Calculated properties

In2SiS3 [P-1]
functional: the study of doping limits (r²SCAN+rVV10, against HSE06's band edges)
E_C − E_F at the n-type doping limit: 1.05 eV

tetragonal lutetium niobium silicide (LuNbSi) [P4/nmm]
functional: r2SCAN meta-GGA
theoretical density: 8.30 g/cm³
energy relative to competing phases: -28 meV per atom
cohesive energy (E_coh): 5.84 eV/atom
total density of states (TDOS) at E_F: 0.40 per eV per atom

triclinic barium hafnium iridium oxide (BaHf7IrO16) [P1], (001) surface
functional: r2SCAN meta-GGA
remark: may be polar
γ_surf: 1.30 J/m2

ScHf3S6 [C2/m]
functional: r²SCAN+rVV10
K_0: 88 GPa

hexagonal cesium magnesium bromide (CsMgBr3) [P63/mmc]
functional: r²SCAN+rVV10
magnetic moment per atom: 0.00 μB/atom

monoclinic strontium calcium nitride (Sr2Ca2N3) [C2/m]
functional: r2SCAN meta-GGA
theoretical density: 3.40 g/cm³
cohesive energy (E_coh): 3.84 eV/atom

monoclinic Pb2TmSbO6 [C2/c]
functional: r2SCAN meta-GGA
K_0: 128 GPa

cubic Li-Sc-Os compound LiSc2Os [Fm-3m]
functional: RPA on RPBE's orbitals, for r²SCAN+rVV10's lowest face
RPA surface energy: 1.50 J/m2

orthorhombic La2SnO2S3 [Pnma]
functional: HSE06 hybrid DFT
calculated band gap E_g: 2.81 eV

(001)-oriented tetragonal Fe-Ga-Al compound FeGa4Al surface [I4/mcm]
functional: r2SCAN meta-GGA
γ_surf: 1.14 J/m2

hexagonal Zn2GaO2N [P63mc]
functional: r2SCAN meta-GGA
K_0: 166 GPa

tetragonal silver beryllium tin telluride (Ag2BeSnTe4) [I-42m], (001) surface
functional: the study of adsorption in HSE06+D4 (starting from r²SCAN's structures)
E_ads of CO (HSE06+D4): -0.29 eV

hexagonal nickel silicide (Ni2Si) [P-62m]
functional: r2SCAN meta-GGA
V/N: 10.7 A^3/atom
experiment: Ni2Si (P63/mmc): volume = 10.51 Å³/atom (diffraction)

monoclinic mercury tin sulfide (HgSnS) [P21/m]
functional: r²SCAN+rVV10
ΔE for the lowest-energy site swap of two unlike atoms: 0.50 eV

orthorhombic CdSiN2 [Pna21]
functional: HSE06 hybrid DFT
E_f: -0.61 eV/atom

(111)-oriented cubic Sc-Ni compound ScNi surface [Pm-3m], spin polarization neglected
functional: r2SCAN meta-GGA
γ_surf: 1.66 J/m2

orthorhombic strontium aluminum sulfide (SrAl2S4) [Cccm]
functional: r2SCAN meta-GGA
elastic shear modulus: 25 GPa
modulus of elasticity in tension: 63 GPa

tellurantimony (Sb2Te3)
functional: G₀W₀@r²SCAN
calculated E_g^QP (G₀W₀): 0.46 eV
experiment: band gap = 0.3 eV (300 K)

monoclinic Zr4BN [P2/m]
functional: r2SCAN meta-GGA
K_0: 121 GPa

RbVN2 [I-42d]
functional: the RPA on formation and cohesion (on r²SCAN's orbitals)
RPA formation energy: -0.69 eV/atom

monoclinic scandium hafnium nitride (ScHf3N4) [C2/m]
functional: r2SCAN meta-GGA
E_f: -2.01 eV/atom

monoclinic calcium cerium selenide (CaCe3Se4) [C2/m]
functional: r²SCAN+rVV10
remark: 100% if the elements aren't told apart
fractional area of the dominant set of symmetry-equivalent faces on the Wulff polyhedron: 66 %

orthorhombic Ti3SiN [Cmcm], Cd_i center
functional: r2SCAN meta-GGA
remark: with the framework broken
binding energy E_b of one inserted Cd atom: -7.15 eV

Ti2SnO6 [P-31m], neutral Ti vacancy
functional: r2SCAN meta-GGA
vacancy-induced change in total magnetic moment: 0.00 μ_B

orthorhombic strontium palladium hydride (Sr2Pd10H) [Cmm2], (110) surface, slab: large
functional: r2SCAN meta-GGA
meta-GGA (r2SCAN) adsorption energy for *O: -0.16 eV

orthorhombic Au-Ga compound AuGa [Pnma], V_Ga (q = 0) center, Ga-rich chemical potentials
functional: r2SCAN meta-GGA
energy of formation: 0.59 eV

Ruddlesden-Popper Sr2ZrO4 [I4/mmm]
functional: r2SCAN meta-GGA
theoretical density: 5.07 g/cm³
energy relative to competing phases: 34 meV per atom
cohesive energy (E_coh): 6.33 eV/atom

vysotskite (PdS)
functional: r2SCAN meta-GGA
meta-GGA (r2SCAN) adsorption energy for *O: 1.34 eV
DFT-r2SCAN CO adsorption energy: -1.28 eV

HfZrN [P3m1], (10-11) surface
functional: r2SCAN meta-GGA
remark: on the HfN side of (10−11), next to Hf
activation barrier E_a for H2O(ads) dissociation calculated with the r2SCAN functional: 0.19 eV
r²SCAN transition state energy for dissociative chemisorption of H2O: -0.554 eV

rhombohedral Y-Zn-Al compound Y2ZnAl3 [R-3m]
functional: r2SCAN meta-GGA
calculated band gap E_g: 0.00 eV

orthorhombic LaAsTe [Pnma]
functional: HSE06 hybrid DFT
calculated direct gap E_g^dir: 0.48 eV

CuSbS [Pnma]
functional: r2SCAN meta-GGA
E_f: -0.20 eV/atom